r²SCAN+rVV10 predicts that the polar Pca2₁ phase of ZrO2 with 6.25 cat.% Ga and compensating vacancies on 1.56% of O sites ((001) film at 0% biaxial strain, one quasi-random Zr30Ga2O63 cell) (remark: not checked against measurements) has a unit-cell parameter a of 5.261 angstrom, a lattice constant b of 5.051 angstrom and a c-axis length of 5.078 angstrom.
RPBE predicts that hexagonal ReB2 has an a-axis lattice constant of 2.9241 angstrom and a unit cell dimension c of 7.5204 angstrom. In experiments on it, a = 2.9, c = 7.478 Å (hexagonal, powder).
r2SCAN gives polar orthorhombic (Pca21) ZrO2 with Yb on 12.5% of the cation sites and compensating vacancies on 3.12% of the O sites (stress-free, one quasi-random Zr28Yb4O62 cell) (remark: not checked against measurements) a unit-cell parameter a of 5.272 angstrom, a lattice constant b of 5.112 angstrom and a c-axis length of 5.139 angstrom.
r²SCAN+rVV10 predicts that wurtzite Al0.67Sc0.33N alloyed with B at 8.33% of the cation sites ((0001) film at +3% biaxial strain, one quasi-random Al28Sc16B4N48 cell) (remark: not checked against measurements) has a unit-cell parameter a of 3.342 angstrom and a c-axis length of 4.713 angstrom.
r²SCAN+rVV10 gives wurtzite-type Al0.67Sc0.33N with calcium substituted on 8.33% and hafnium on 8.33% of the cation sites (stress-free, one quasi-random Al24Sc16Hf4Ca4N48 cell) (remark: not checked against measurements) a unit-cell parameter a of 3.387 angstrom and a c-axis length of 4.962 angstrom.
r2SCAN predicts that cubic CaPtSi (P213) has an a-axis lattice constant of 6.344 angstrom. As measured, it has a = 6.32 Å.
PBEsol gives a rutile TiO2 supercell (8 formula units) with 1 Hf substituting for Ti ((001) film at +2% biaxial strain, space group P1, the ideal rutile cell's axes a ≤ b) (remark: not checked against measurements) a cell parameter a of 4.724 angstrom, a lattice parameter b of 4.724 angstrom, a cell length c of 2.947 angstrom, a V per formula unit of 32.87 Å³ and a largest absolute difference between a cell angle and 90° of 0.7 deg.
PBEsol predicts that wurtzite AlN with Zn on 16.7% of the cation sites and Si on 16.7% of the cation sites ((0001) film at +1% biaxial strain, one quasi-random Al32Zn8Si8N48 cell) (remark: not checked against measurements) has a unit-cell parameter a of 3.136 angstrom and a c-axis length of 4.978 angstrom.
LDA gives wurtzite-type AlN with boron substituted on 12.5% and gadolinium on 12.5% of the cation sites (stress-free, one quasi-random Al36B6Gd6N48 cell) (remark: not checked against measurements) a unit-cell parameter a of 3.147 angstrom and a c-axis length of 4.972 angstrom.
r²SCAN+rVV10 gives wurtzite GaN with Be on 16.7% of the cation sites and Ti on 16.7% of the cation sites (stress-free, one quasi-random Ga32Be8Ti8N48 cell) (remark: not checked against measurements) a unit-cell parameter a of 3.146 angstrom and a c-axis length of 5.057 angstrom.
PBEsol predicts that orthorhombic ZrAu3 (Pmmn) (with the a axis shorter than b) has an a-axis lattice constant of 4.7974 angstrom, a lattice parameter b of 6.0591 angstrom and a unit cell dimension c of 4.8917 angstrom. Experiment gives it a = 4.802 Å (polycrystal, X-ray Rietveld refinement, on the paper's own axes).
r2SCAN gives polar orthorhombic Hf0.5Zr0.5O2 (space group 29) with a cation-site Ce fraction of 12.5% ((001) film at +2% biaxial strain, one quasi-random Hf14Zr14Ce4O64 cell) (remark: not checked against measurements) a unit-cell parameter a of 5.411 angstrom, a lattice constant b of 5.207 angstrom and a c-axis length of 5.080 angstrom.
LDA gives wurtzite Al0.83Sc0.17N with In on 8.33% of the cation sites (stress-free, one quasi-random Al36Sc8In4N48 cell) (remark: not checked against measurements) a unit-cell parameter a of 3.192 angstrom and a c-axis length of 5.028 angstrom.
r²SCAN+rVV10 gives SrTiO3 (perovskite, 4 f.u. cell, 1 Zr in place of Ti) ((001) film at +2% biaxial strain, space group P1, pseudocubic axes a ≤ b) (remark: not checked against measurements; for one orientation of the dopants) a cell parameter a of 4.032 angstrom, a lattice parameter b of 4.032 angstrom, a cell length c of 3.902 angstrom, a V per formula unit of 63.43 Å³, a ⟨B–X–B⟩ angle (B = octahedral cation, X = bridging anion) of 165.1 deg and a largest absolute difference between a cell angle and 90° of 0.1 deg.
PBEsol predicts that MgCu2 Laves phase has an a-axis lattice constant of 6.9354 angstrom. In the lab, it shows a = 7.05 Å (cubic Laves, MgCu2 type).
r2SCAN gives KHgAs (P63/mmc) (remark: without dispersion, so weakly bound layers or chains may lie too far apart) an a-axis lattice constant of 4.556 angstrom and a unit cell dimension c of 9.961 angstrom. As measured, KHgAs (P63/mmc) has a = 4.506, c = 9.976 Å (diffraction).